Simulation summary

## HfTi$_{2}$S$_{6}$ (space group P$\bar{3}$1m)
r²SCAN+D3(BJ) results
calculated lowest direct bandgap: 0.983 eV

## Rb$_{2}$Cu$_{2}$HfS$_{4}$ (space group C222), +1.5% uniaxial strain along [001]
HSEsol results
remark: doubtful: the k-points may have missed a band edge, or a crossing of bands
calculated band-gap energy: 3.2 eV

## beta-cristobalite-type GeO$_{2}$ (space group I$\bar{4}$2d)
hybrid DFT (HSE06) results
calculated band-gap energy: 5.9 eV
measured: GeO2 (rutile, P42/mnm): band gap = 4.68 eV (10 K, optical absorption)

## InBi (space group P4/nmm), +2.4% biaxial strain in the (001) plane
DFT (PBEsol) results
calculated band-gap energy: 0.0 eV

## Mg$_{4}$RhCu (space group P4/mmm)
DFT (r2SCAN) results
volume per atom: 17 A^3/atom

## Y$_{2}$AgAuS$_{4}$ (space group Pm)
DFT (PBEsol) results
m$_{h}$* (harmonic average over directions): 0.460 m₀
Hill shear modulus: 11.48 GPa
E$_{VRH}$: 32.55 GPa
highest zone-center phonon frequency of the computed cell: 328.7 1/cm
Poisson's ratio (Voigt–Reuss–Hill average): 0.418
longitudinal sound velocity v$_{l}$ (polycrystalline): 3.814 km s⁻¹

## cubic antiperovskite Sr$_{3}$SiO (space group Pm$\bar{3}$m)
hybrid DFT (HSE06) results
calculated band-gap energy: 0.3 eV
measured: Sr3SiO (Pnma): band gap = 0.84 eV (powder, diffuse reflectance)

## HgZn$_{5}$Se$_{2}$Te$_{4}$ (space group P3m1)
DFT (PBEsol) results
Hill shear modulus: 22.08 GPa
E$_{VRH}$: 58.02 GPa
single-crystal elastic constant C11: 82.14 GPa
single-crystal elastic constant C12: 39.23 GPa
single-crystal elastic constant C13: 30.70 GPa

## Zr$_{6}$CO$_{2}$ (space group P$\bar{3}$1m)
LAK results
remark: doubtful: it includes the strain energy of another functional's geometry
ΔE$_{f}$: -1.5 eV per atom

## In$_{3}$Al$_{2}$Sb$_{2}$As$_{3}$ (space group R3m), -2% uniaxial strain along [1-100]
DFT (r2SCAN) results
strain energy: 2.721 meV/atom
uniaxial stress σ (positive in tension): -1.510 GPa

## indium aluminum gallium arsenide (InAlGa2As4) (space group Amm2, no. 38)
hybrid DFT (HSE06) results
mass density: 4.968 g/cm3
average nearest-neighbor distance: 2.480 angstrom
lattice constant a: 4.092 angstrom
unit cell dimension b: 8.184 angstrom
unit-cell edge length c: 11.60 angstrom
average distance from Al to its 4 nearest neighbors: 2.489 angstrom

## Sc$_{2}$O$_{2}$S (space group P$\bar{3}$m1)
WC results
electron effective mass: 0.79 m₀

## HfPt$_{2}$S$_{6}$ (space group R$\bar{3}$)
r²SCAN+D3(BJ) results
volume per atom: 20 A^3/atom

## TeBr$_{3}$ (space group Cm), at 2 GPa
r²SCAN+D3(BJ) results
min. optical phonon freq. at Γ (imag. as negative): 40.24 1/cm

## Ba$_{2}$MnZn$_{2}$As$_{2}$O$_{2}$ (space group I4/mmm), +0.5% biaxial strain in the (001) plane
DFT (PBEsol) results
volume per atom: 19 A^3/atom

## MoRu7 (space group Fmm2)
GFN1-xTB (tight binding) results
volume per atom: 15 A^3/atom